Q: What does DFT (r2SCAN) give for ZrSe2 (space group Fm-3m) (remark: doubtful: it includes the strain energy of another functional's geometry)?
A: The formation energy from the elements is -1.21 eV atom⁻¹.

Q: What does DFT-PBEsol give for Al2Ga2SiO8 (space group C2/m) (+1.6% uniaxial deformation along [100], cell otherwise fixed)?
A: The calculated bandgap energy is 3.20 eV.

Task: estimate the PET-OMAD-S (machine-learned potential) result for ordered Ga0.6In0.4P (space group R3m).
Answer: bulk modulus B_0 71 GPa

Q: What does DFT-PBEsol give for GeBiSbTe4 (space group C2/m) (-2.4% biaxial strain in the (001) plane)?
A: The cell parameter a is 25.80 angstrom, the cell length b is 4.159 angstrom, the length of lattice vector c is 7.668 angstrom, the mass density is 7.435 g/cm3, the mean distance to the closest neighbouring atom is 2.968 angstrom and the shortest Sb–X distance (X in the first shell) is 2.976 angstrom.

Task: estimate the DFT (r2SCAN) result for SbFeO3 (space group R3m).
Answer: formation energy from the elements -1.51 eV atom⁻¹

Q: What does DFT-PBEsol give for Fe4Co2PtNi intermetallic (space group Amm2) (ε_[100] = -1.2%, uniaxial)?
A: The distance from Co to its farthest first-shell neighbor is 2.878 angstrom and the average transverse strain is 0.415 %.

Task: estimate the hybrid DFT (HSE06) result for rubidium telluride (space group Fm-3m) (in the unit cell of K2Te).
Answer: calculated bandgap energy 3.08 eV
Experiment gives unstrained Rb2Te (phase not stated) a band gap of 3.3 eV.

Q: What does PW91 give for α-tin (space group Fd-3m) (+1.6% uniaxial deformation along [001], cell otherwise fixed)?
A: The calculated bandgap energy is 0.00 eV.
In the lab, unstrained Sn (α (gray tin), Fd-3m) shows a band gap of 0.0 eV (zero-gap).

Q: What does DFT-PBEsol give for zinc oxide (Zn3O4) (space group Fd-3m)?
A: The bulk modulus B_0 is 167 GPa.

Task: estimate the PBE+SOC result for a 2D sheet of MoReS2Se2 (in-plane ε_xx = ε_yy = +1%).
Answer: calculated bandgap energy 0.00 eV

Q: What does PW91 give for B2 cesium chloride?
A: The atomic volume is 36.6 Å³ per atom.
Experiment gives it a volume of 35.04 Å³/atom (diffraction).

Task: estimate the CHGNet 0.3.0 (machine-learned potential) result for ordered Sc0.75Al0.25N (space group Cmmm) (ε_[001] = +2%, uniaxial).
Answer: E_strain 2.481 meV/atom and uniaxial tensile stress (negative in compression) 3.562 GPa

Task: estimate the hybrid DFT (HSE06) result for a 2D sheet of hafnium molybdenum telluride (HfMoTe4).
Answer: E_vac − E_F 5.20 eV

Q: What does DFT-PBE give for zirconium molybdenum nitride (ZrMoN2) (space group R-3m)?
A: The cell parameter a is 3.198 angstrom, the length of lattice vector c is 15.04 angstrom, the mass density is 8.049 g/cm3, the mean distance to the closest neighbouring atom is 2.228 angstrom, the shortest N–X distance (X in the first shell) is 2.225 angstrom and the distance from N to its farthest first-shell neighbor is 2.238 angstrom.

Task: estimate the PW91 result for epsilon-Ag3Sn (space group Pmmn) (+1.6% biaxial strain in the (010) plane).
Answer: D(E) averaged from about 0.2 eV below to about 0.2 eV above E_F 0.285 states/eV per atom

Q: What does DFT-PBEsol give for yttrium tantalate (space group P-4m2) (6 GPa)?
A: The change in cell volume is -2.959 %.

Task: estimate the PET-OMAD-S (machine-learned potential) result for SrHfSb2S2 (space group P4mm) (remark: without LO-TO splitting).
Answer: maximum zone-center phonon frequency (no LO-TO splitting) 284 cm⁻¹

Task: estimate the DFT (LDA) result for ordered InTe0.5Se0.5 (space group R3m).
Answer: atomic volume 30.5 Å³ per atom

Task: estimate the rSCAN result for HfGeO4 (space group Cmmm).
Answer: electron effective mass 0.37 m0

Q: What does hybrid DFT (HSE06) give for ordered Sr0.5Ca0.5SnO3 (space group Pmma) (Pmma ordered phase, 33% dissimilar pairs)?
A: The calculated bandgap energy is 3.64 eV.

Q: What does DFT (r2SCAN) give for ZrTa intermetallic (space group Cmmm)?
A: The S-wave velocity of the polycrystalline material is 1.702 km/s and the Debye temperature Θ_D from the average sound velocity is 210.7 K.

Task: estimate the PW91 result for Ta2AlGe (space group Immm).
Answer: D(E) averaged from about 0.2 eV below to about 0.2 eV above E_F 0.485 states/eV per atom and mean magnitude of the group velocity on the Fermi surface 5.310 10⁵ m/s

Q: What does DFT-PBEsol give for vanadium niobium oxide (VNbO4) (space group Cmmm) (under biaxial strain of +1% in the (001) plane)?
A: The D(E) averaged from about 0.2 eV below to about 0.2 eV above E_F is 0.535 states/eV per atom, the spin polarization around the Fermi energy is 80.96 %, the maximum spin magnetic moment on a single atom is 1.459 μB, the E_strain is 2.220 meV/atom and the mean in-plane stress σ_∥ (positive = tensile) is 3.698 GPa.

Task: estimate the DFT (r2SCAN) result for TaNb2Mo3Co7 intermetallic (space group R3m).
Answer: D(E) averaged from about 0.4 eV below to about 0.4 eV above E_F 0.998 states/eV per atom, spin polarization around the Fermi energy -20.83 % and maximum spin magnetic moment on a single atom 1.913 μB

Task: estimate the MACE-MPA-0+D3(BJ) (machine-learned potential) result for calcium zirconium oxide (space group R-3).
Answer: bulk modulus B_0 121 GPa
When CaZrO3 (GdFeO3-type perovskite, Pnma) is measured, the bulk modulus is 154 GPa (isothermal, from high-pressure compression).

Q: What does PBE0@PBE give for silicon (space group I-43m) (1.5 GPa)?
A: The calculated bandgap energy is 2.49 eV.
Experiment gives Si (diamond, Fd-3m) at ambient pressure a band gap of 1.11 eV (298 K).

Q: What does B3LYP give for titania (space group P6_222) (under biaxial strain of -1% in the (10-10) plane)?
A: The calculated minimum vertical band gap is 5.254 eV.
In experiments on unstrained TiO2 (anatase, I41/amd), the smallest direct gap is 3.98 eV (experiment quoted from earlier work).

Q: What does DFT-PBE give for LiInOTe (space group Pmm2) (under biaxial strain of -0.75% in the (001) plane)?
A: The minimum optical phonon frequency ω_min at the Γ point (imaginary modes negative) is 57.91 cm⁻¹.

Task: estimate the SevenNet-0 (machine-learned potential) result for KLaAu4O8 (space group I-4) (-1% biaxial strain in the (001) plane).
Answer: atomic volume 14.8 Å³ per atom

Task: estimate the optB86b-vdW result for MnVAsP (space group P3m1) (at 6 GPa).
Answer: net magnetic moment μ 0.34 Bohr magnetons per atom

Q: What does DFT-PBEsol give for 24R-SiC (space group R3m) (-1.5% biaxial strain in the (0001) plane)?
A: The atomic volume is 10.1 Å³ per atom.
Measurements on unstrained SiC (24-layer polytype, R3m) find a volume of 10.37 Å³/atom (diffraction).

Task: estimate the SevenNet-0 (machine-learned potential) result for a 2D sheet of ordered In0.5Ga0.5S0.5Se0.5 (in-plane ε_xx = ε_yy = -1.5%) (remark: without LO-TO splitting).
Answer: maximum zone-center phonon frequency (no LO-TO splitting) 281 cm⁻¹